Simulation summary

SevenNet-0 (machine-learned potential) run on PbGe7 (space group P3m1), neutral germanium interstitial (Ge_i), 32-atom supercell, Ge-rich conditions finished: defect formation energy = 0.03 eV
PBEsol+D3(BJ) run on In4GaP3As2 (space group Cm), neutral gallium antisite on the phosphorus site (Ga_P) (site 2 of 3), 30-site supercell, all Δμ = 0 relative to the elemental phases (remark: doubtful: it includes the strain energy of another functional's geometry) finished: defect formation energy = 2.08 eV
DFT-PBE run on Si7Ge (space group P-43m), neutral germanium vacancy (V_Ge), 32-atom supercell, Ge-rich conditions finished: defect formation energy = 3.64 eV
DFT-PBEsol run on face-centered cubic palladium, neutral palladium vacancy (V_Pd), 27-site supercell, all Δμ = 0 relative to the elemental phases finished: defect formation energy = 1.51 eV [expt.: Pd (Fm-3m): vacancy formation energy = 1.85 eV (by positron annihilation)]
r2SCAN+SOC run on Sn4Ge2Se3Te3 (space group Pm), neutral germanium vacancy (V_Ge) (next to 1 Se and 5 Te), 24-site supercell, all Δμ = 0 relative to the elemental phases (remark: doubtful: it includes the strain energy of another functional's geometry) finished: defect formation energy = 0.11 eV
PBE+D3 run on SrZn2Sb2 (space group P-3m1), neutral antimony vacancy (V_Sb), 30-site supercell, all Δμ = 0 relative to the elemental phases (remark: doubtful: it includes the strain energy of another functional's geometry) finished: defect formation energy = 2.06 eV
PET-OMat-S (machine-learned potential) run on GaAl3N4 (space group P-43m), neutral nitrogen vacancy (V_N), 32-site supercell, all Δμ = 0 relative to the elemental phases finished: defect formation energy = 3.89 eV
PET-MAD-S 1.6 (machine-learned potential) run on SnGe7 (space group P3m1), neutral germanium vacancy (V_Ge) (site 1 of 7), 32-atom supercell, Sn-rich conditions finished: defect formation energy = 2.60 eV